DFT results

Formula; Space group; System; Method; Theoretical band gap [eV]; experiment
BeZn2CdS4; P-42m; at the lattice parameters of BeZn2CdSe4; DFT (r2SCAN); 2.13; -
zinc-blende BAs; -; +1.6% [110] uniaxial strain; DD-RSH-CAM; 1.66; unstrained BAs (zincblende, F-43m): band gap = 1.82 eV
NaH2I; P21/m; -; HSE06+D3; 5.44; -
WNi2; Immm; -1% biaxial strain in the (001) plane; DFT-PBEsol; 0.00; -
LaWN3; P2_1/m; at the lattice parameters of YWN3; DFT (r2SCAN); 1.62; unstrained LaWN3 (R3c): band gap = 1.2 eV (powder)
RbNa2CuO2; I4mm; -; r2SCANh; 2.95; -
Ti6Nb3NiPd2; Cmmm; +3.38% shear, axes [100] and [001]; hybrid DFT (HSE06); 0.00; -
Li2O; P4_2/mnm; +0.75% [100] uniaxial strain; HSE12s; 5.49; unstrained Li2O (Fm-3m): band gap = 8.0 eV (single crystal)
Mg2Zn2S3Te; Amm2; at 4 GPa; HISS; 2.44; -
Pt2AgCu5; P4/mmm; -; DFT (r2SCAN); 0.00; -
CaCuGa3; F222; -; rev-vdW-DF2; 0.00; -
ordered CdS0.8Te0.2; I-4; -; DFT (r2SCAN); 1.38; CdS0.8Te0.2 (alloy): optical gap = 2.0 eV (film, direct allowed transition, Tauc plot)
Ti3Fe2Ni; P4/mmm; -; DFT (LDA); 0.00; -
rock-salt SrO; Fm-3m; -; DD-r2SCANH; 6.09; band gap = 6.0 eV (NaCl type, approximate)
Na2CdZnF6; Fm-3m; -; HLE17; 5.21; -
SnSi5; P2/m; -; hybrid DFT (HSE06); 0.50; -
ordered In0.4Al0.6N; R3m; pressure: 15 GPa; evGW@r2SCAN; 2.63; -
TlPS2Se2; P1; -; hybrid DFT (HSE06); 2.12; -
InGa5As6; Pmm2; on the lattice of InGa5P6; hybrid DFT (HSE06); 1.75; -
ordered CdSe0.4Te0.6; R3m; -; r2SCAN-L; 0.55; CdSe0.4Te0.6 (alloy): band gap = 1.32 eV (minimum of gap versus composition)
Sc2Co3Ga; R-3m; +1% uniaxial strain along [1-100], other dimensions held; r2SCAN+rVV10; 0.00; -
SrZrN2; R-3m; +3.6% biaxial strain in the (0001) plane; hybrid DFT (HSE06); 1.30; -
PtCu2Al; P4/mmm; at the lattice parameters of NiCu2Al; hybrid DFT (HSE06); 0.00; -
CuIn2PS2; I-4m2; -; hybrid DFT (HSE06); 0.99; -